crystal; symmetry; system; lab value; functional; average volume per atom [Å3/atom]
Ga5InSb6; P3m1; -; -; r2SCAN; 30
Ta4Al3Ru; Im-3m; -; -; PBE; 16
ε-dititanium nitride; P42/mnm; uniaxial strain ∥ [100]: -1.5%; unstrained Ti2N (P42/mnm): volume = 12.37 Å³/atom (diffraction); LDA; 12
In5P2Sb3; Imm2; uniaxial strain ∥ [010]: +1%; -; PET-MAD-S 1.6 (machine-learned potential); 31
K3As (potassium arsenide); Fm-3m; +2% (110) biaxial strain; unstrained K3As (P63/mmc): volume = 36.99 Å³/atom (diffraction); LDA; 31
Al2PSb; R3m; -1.6% (0001) biaxial strain; -; PBE; 25
La2VCrO6; P4/mmm; -; -; SevenNet-l3i5 (machine-learned potential); 12
Ag4CuAuIn2; Pmm2; -; -; SevenNet-0 (machine-learned potential); 18